First-principles data

Compound, Symmetry, lab value, Method, Theoretical VBM–CBM gap [eV]
trigonal LaYNpO6, "P-31c, #163", -, HSE06, 3.94
triclinic LiGaMo2O8, "P-1, #2", -, HSE06, 5.03
tetragonal Ti2CoIr9, "P4/mmm, #123", -, r2SCAN, 0.00
RbK2RhH6, Fm-3m, -, HSE06, 4.73
monoclinic C4H6O3S2, "P2_1/c, #14", -, HSE06, 4.18
rhombohedral Cr2Se3 (chromium(III) selenide), "R-3c, #167", -, r2SCAN, 0.17
monoclinic Ca5Rh2, "C2/c, #15", -, r2SCAN, 0.00
tetragonal K2PbSnTe4, "I-42m, #121", -, HSE06, 0.89
orthorhombic Sr3In7Ga2, "Cmmm, #65", -, r2SCAN, 0.00
orthorhombic FrFe2Se3, "Cmcm, #63", -, r²SCAN+rVV10, 1.32
monoclinic La6BiSb5, "C2/m, #12", -, HSE06, 0.00
NiPtNbO6, P42nm, -, r²SCAN+U, 0.00
monoclinic NpHI2, "Cm, #8", -, HSE06, 2.98
TeO2, Ima2, "TeO2 (P43212): band gap 3.69 eV (powder, 295 K, diffuse reflectance)", GW (G0W0@r²SCAN), 4.51
C8H10, P21/c, -, HSE06, 5.24
orthorhombic Pb2BiF11, "Ibam, #72", -, r2SCAN, 1.62
ilmenite cobalt titanate, -, band gap 2.25 eV, GW (G0W0@r²SCAN), 2.47
tetragonal Sr3SnSe4, "P4/mmm, #123", -, HSE06, 1.00
monoclinic Ba3As2P4O16, "C2/c, #15", -, HSE06, 6.17
cubic NaPd6InO8, "Pm-3, #200", -, HSE06, 0.56
triclinic Pd(AsF6)Cl, "P1, #1", -, r²SCAN+rVV10, 0.34
orthorhombic FrHTe, "Amm2, #38", -, HSE06, 1.18
rhombohedral Cs4PbCl6, "R-3c, #167", "optical gap 4.32 eV (polycrystal, optical absorption)", HSE06, 5.18
cubic Cu3PS4 (copper thiophosphate), "P-43m, #215", -, HSE06, 0.80
orthorhombic AmVS3, "Pnma, #62", -, HSE06, 0.48
Cd2PaPuO8, Cmmm, -, HSE06, 2.53
monoclinic Ag3PbBr2F6, "C2/m, #12", -, HSE06, 0.00
C16H6S6, C2/c, -, HSE06, 2.06
cotunnite (lead chloride), "Pnma, #62", "band gap 4.86 eV (probably a direct gap, at an unstated temperature, from optical spectra, on microcrystals embedded in NaCl)", HSE06, 3.97
tetragonal BaPd2PtAs2, "I4/mmm, #139", -, r2SCAN, 0.00
tetragonal Ta3Ru5B2, "P4/mbm, #127", -, r2SCAN, 0.00
orthorhombic SnO2 (tin dioxide), "Pnma, #62", SnO2 (phase not stated): band gap 3.5 eV (before swift heavy ion irradiation), HSE06, 3.20